First-principles data

Crystal & Space group & Case & lab value & Theory & Remark & Result \\
\hline
Ga2SeS & - & neutral Se vacancy in a sheet, 36-atom cell, from the pure elements & - & DFT (PBE) & - & formation energy E$_f$ 2.40 eV \\
rhombohedral Ge$_3$SiC & R3m, #160 & Sb replacing Si (Sb$_{\mathrm{Si}}$) (site 1 of 2), 1 in 8 & - & DFT (PBEsol) & - & lattice constant a 3.704 Å; cell parameter along the c axis 46.02 Å; average nearest-neighbor distance at the 4-coordinate dopant site 2.552 Å; relative change in volume per atom 1.808 % \\
wurtzite gallium antimonide & - & (11$\bar{2}$0) surface, 12.9 Å film & GaSb (P63mc): band gap 0.84 eV (nanostructure, monochromated valence EELS onset) & DFT (PBE) & - & computed electronic band gap 0.80 eV \\
orthorhombic AgNO$_2$ (silver nitrite) & Imm2, #44 & nanosheet, 1 layer & - & HSE06@PBE & - & electron affinity (EA) 4.61 eV \\
rhombohedral LiMgH$_3$ & R3c, #161 & neutral Mg on the Li site (Mg$_{\mathrm{Li}}$), 70-atom cell & - & DFT (PBE) & doubtful: the moment doesn't fit the electron count, so bands are partly filled on this k-mesh & net spin magnetisation per cell 0.750 Bohr magnetons; highest spin moment of any atom 0.026 Bohr magnetons \\
monoclinic Hf$_2$ZrSe$_4$Te$_2$ & C2/m, #12 & - & - & PBE+D3(BJ) & - & E$_{form}$ -1.16 eV per atom \\
cubic Na$_3$AgI$_4$ & P$\bar{4}$3m, #215 & - & - & DFT (PBE) & - & average electronic part of the relative permittivity 3.002 \\
rhombohedral In$_5$P$_3$As$_2$ & R3m, #160 & (11$\bar{2}$0) surface, 4.3 Å film & - & DFT (PBE) & - & electron affinity (EA) 3.58 eV \\
CoPd & P-6m2 & (11-20) surface, 6.6 Å film & - & DFT (PBEsol) & - & surface energy 2.13 J m-2 \\
Bi$_2$Sb$_2$SeS$_2$Te$_3$ & - & nanosheet & - & HSE06 hybrid DFT & - & ionization potential 5.67 eV \\
monoclinic PdSeS & P2$_1$/c, #14 & (0 0 1) surface, 11.6 Å film & - & DFT (PBEsol) & - & E$_{vac}$ − E$_F$ 4.76 eV \\
rhombohedral CdHgZr$_2$S$_6$ & R32, #155 & - & - & SCAN & - & average volume per atom 22.5 Å³ per atom \\